Hg5Se4Te in R3m, rhombohedral was studied in DFT (LDA) (remark: doubtful: it includes the strain energy of another functional's geometry), where its formation energy per atom equals -0.14 eV atom⁻¹.
Ga2AlB2P5 in Cm, monoclinic was studied in MACE-MPA-0 (machine-learned potential), where its volume equals 16.8 A^3/atom.
Within DFT (r2SCAN), CsVF3 in Pm-3m (remark: doubtful) is found to have an electron effective mass of 1.58 m_e.
Within DFT (r2SCAN), HfSn2 in I4/mmm is found to have a ρλ figure of merit for basal-plane transport of 8.941 10⁻¹⁶ Ω m² and a c-axis resistivity–mean free path product of 9.649 10⁻¹⁶ Ω m².
barium nickel copper silicide (BaNiCuSi) in P63mc, hexagonal was studied in DFT (r2SCAN), where its D_calc equals 5.847 g/cm³, its mean distance to the closest neighbouring atom equals 2.573 angstrom, its a equals 4.095 angstrom, its c-axis length equals 11.25 angstrom and its average Ba-site bond length (14 nearest neighbors) equals 3.493 angstrom.
Within DFT (r2SCAN), cobalt manganese antimonide (Co2MnSb) in Fm-3m, cubic (keeping the Co2MnGa lattice) (remark: without LO-TO splitting) is found to have an ω_max(Γ) of 322 1/cm.
Zr4LiCu in Cmmm was studied in DFT (r2SCAN), where its volume equals 19.8 A^3/atom.
BaAuZn2Ga in Imm2 was studied in MACE-MPA-0 (machine-learned potential), where its lowest q = 0 optical phonon frequency ν_opt (minus sign if imaginary) equals 21.50 1/cm.
Within PET-OMat-S (machine-learned potential), zirconium titanium silicide (ZrTiSi4) in Amm2, orthorhombic is found to have a volume of 15.6 A^3/atom.
Within DFT (r2SCAN), L21 MnPd2In (biaxially strained by +1.5% in the (001) plane) is found to have a total magnetic moment per atom of 1.11 Bohr magnetons per atom.
Within HISS, LaEu3Fe4C4 in I4mm is found to have a D(E) averaged from about 0.4 eV below to about 0.4 eV above EF of 0.277 states/eV per atom, an electron spin polarization in an energy window around EF of -10.28 % and a largest atomic spin magnetic moment of 7.004 μB.
Within DFT (r2SCAN), intermetallic HfPtPdCu in I-4m2, tetragonal (biaxially strained by +2.4% in the (001) plane) is found to have a D(E) averaged from about 0.2 eV below to about 0.2 eV above EF of 0.371 states/eV per atom, an average electron speed at the Fermi level of 5.610 10⁵ m/s and a half-trace of the in-plane stress tensor (compression negative) of 4.740 GPa.
calcium chloride in P42/mnm, tetragonal was studied in B3PW91, where its theoretical Eg^dir equals 7.263 eV. In experiments on CaCl2 (Pnnm), the band gap is 10.5 eV (single crystal, XPS and quantum yield).
Within G0W0+BSE, C2BiO3 in C2/m is found to have an Eb (lowest direct exciton) of 1.596 eV and a refractive index at λ = 589 nm from the Bethe–Salpeter equation of 2.177.
CaAuIn2 in Cmcm was studied in DFT (PBEsol), where its formation energy per atom equals -0.58 eV atom⁻¹.
Within DFT (PBEsol), pyrite-type zinc peroxide (under biaxial strain of +3% in the (001) plane, other dimensions fixed) is found to have a theoretical band gap of 2.03 eV. As measured, ZnO2 (Pa-3) has a band gap of 4.6 eV (nanostructure, optical absorption).